corundum-type indium oxide (R-3c, #167) by PBE+rVV10L => computed band-gap energy 0.9 eV; vs lab value: optical gap = 3.7 eV (corundum (α))
ordered Mg0.5Zn0.5O (P3m1, #156) by WC => computed band-gap energy 1.7 eV; vs lab value: Mg0.5Zn0.5O (alloy, P63mc): band gap = 4.5 eV (film)
ordered In0.4Al0.6Sb(11-20) surface (R3m, #160), t_film = 9.0 Å by HSE06+D3(BJ)-ATM => computed band-gap energy 1.4 eV
ordered Zr0.5Ti0.5Se2, two-dimensional structure by r2SCAN+SOC => computed band-gap energy 0.0 eV
GeSi5 (Imm2), (100) surface, 3.9 Å film, hydrogen-capped by PBE => computed band-gap energy 2.1 eV
Fe2TiV(110) surface (P4/mmm, #123), t_film = 4.1 Å by PBEsol => computed band-gap energy 0.0 eV
rutile MgF2 (P42/mnm), (100) surface, 9.4 Å film by HSE06@PBE => computed band-gap energy 8.6 eV; vs lab value: bulk MgF2 (P42/mnm): band gap = 12.4 eV (reflectance)
indium(I) iodide (Cmcm, #63) by revTPSS => computed band-gap energy 1.3 eV
Al2GaAs3 (I-4m2), (100) surface, 4.0 Å film by HSE06 => computed band-gap energy 2.5 eV
BiSbSeTe2 (Pm) by HSE06 => computed band-gap energy 0.4 eV
BiSbTe3 (R3m, #160), two-dimensional structure, number of layers: 1 by PBE0@PBE => computed band-gap energy 1.8 eV
ordered Sc0.5Ga0.5N (P3m1, #156) by PBE0 => computed band-gap energy 4.0 eV
Bi2GeSe4 (R3m, #160) by HSE06 => computed band-gap energy 0.5 eV
CaSiSr(010) surface (Pnma, #62), t_film = 9.8 Å by HSE06@PBE => computed band-gap energy 0.7 eV
ScB2, (11-20) film, about 8 Å thick by PBEsol => computed band-gap energy 0.0 eV
baddeleyite (zirconia), (010) slab, t_film = 10.5 Å by HSE06@PBE => computed band-gap energy 3.5 eV; vs lab value: bulk ZrO2 (P21/c): band gap = 5.5 eV